Calculations on the (110) surface of orthorhombic Zr2Co2Sn (space group Cmmm) (11.2 Å film) with r²SCAN yield a mean distance to the closest neighbouring atom of 2.544 Å, a slab thickness d between the centres of the outermost atoms of 9.837 Å and a shortest nearest-neighbor distance of 2.470 Å.
With rev-vdW-DF2, we obtain for rhombohedral InGe6Te8 (space group R-3) an enthalpy of formation of -0.04 eV atom⁻¹.
With HSE, we obtain for orthorhombic SbTaO4 (space group Pnna) a calculated maximum gap around the Fermi energy of 4.176 eV and a calculated HOMO-LUMO gap of 4.176 eV. In experiments on SbTaO4 (Pna21), the band gap is 3.7 eV (powder, diffuse reflectance).
With DFT-LDA, we obtain for orthorhombic BaSrIrO4 (space group Cmcm) (remark: doubtful: it includes the strain energy of another functional's geometry) an excess enthalpy over a mechanical mixture of I4/mmm Ba2IrO4 and I4/mmm Sr2IrO4 of 12.47 meV/atom.
With SOGGA, we obtain for the (100) surface of tetragonal Nb8Au (space group I4/mmm) (4.8 Å film) an electronic DOS in a window of about ±0.2 eV centered on the Fermi energy of 0.940 states/eV per atom.
Calculations on tungsten on the hafnium site (W_{Hf}) (6-fold site) in monoclinic Hf10VSnSb4 (space group C2) (1 in 20) with optB86b-vdW yield an electronic DOS in a window of about ±0.4 eV centered on the Fermi energy of 0.792 states/eV per atom.
With r²SCAN, we obtain for carbon on the nitrogen site (CN) (site 3 of 7) in monoclinic YSc5InN7 (space group Cm) (1 in 28) a substitution energy E_sub of 3.93 eV.
With GGA-PBEsol, we obtain for the (11-20) surface of GaB3N3P (space group P3m1) (4.3 Å film) an ionization potential of 5.09 eV.
With r²SCAN+rVV10, we obtain for ScIn2CrO6 (space group R3) a maximum local spin moment of 2.585 μB.
Calculations on a free-standing 2D crystal of trigonal Lu2CAt2 (space group P-3m1) (2 layers) with HSE06+D3 yield a calculated band gap Eg of 0.72 eV.
With HSE, we obtain for monoclinic Cs2SiH2F4 (space group C2/m) (remark: doubtful: it includes the strain energy of another functional's geometry) an enthalpy of formation of -2.26 eV atom⁻¹.
Calculations on monoclinic Cd2Hg2ZnSe2S3 (space group Cm) with MACE-MPA-0 (machine-learned potential) yield a Voigt–Reuss–Hill shear modulus of 15.34 GPa, an isotropic Young's modulus in the Voigt–Reuss–Hill (VRH) scheme of 41.49 GPa, a highest phonon frequency at q = 0 for the cell used in the calculation of 267.4 cm-1, an excess enthalpy over a mechanical mixture of Cm Cd2Hg2ZnS5 and Cm Cd2Hg2ZnSe5 of 0.306 meV/atom, a Poisson's ratio νH in the Hill approximation of 0.352 and a longitudinal sound speed in the polycrystalline material of 3.382 km/s.
Calculations on a free-standing 2D crystal of monoclinic MnGeS4 (space group C2/m) (1 layer) with rVV10 yield a magnetic moment of 0.47 μ_B/atom.
With r²SCAN, we obtain for vanadium on the tungsten site in hexagonal WCo5 (space group P-62m) (1 in 6) (remark: doubtful) an electronic DOS in a window of about ±0.4 eV centered on the Fermi energy of 0.965 states/eV per atom, a spin polarisation in the vicinity of the Fermi level of -37.29 %, a total magnetic moment per cell of 38.15 μB and a maximum local spin moment of 1.636 μB.
Calculations on a neutral vacant oxygen site (VO) (site 5 of 6) in triclinic Mg2CuTeO6 (space group P1) (30-atom cell, from the pure elements) with r²SCAN yield a defect formation energy of 3.54 eV.
With r²SCAN+SOC, we obtain for the (100) surface of tetragonal YZrBi (space group I4/mmm) (6.4 Å film) an E_vac − EF of 3.44 eV.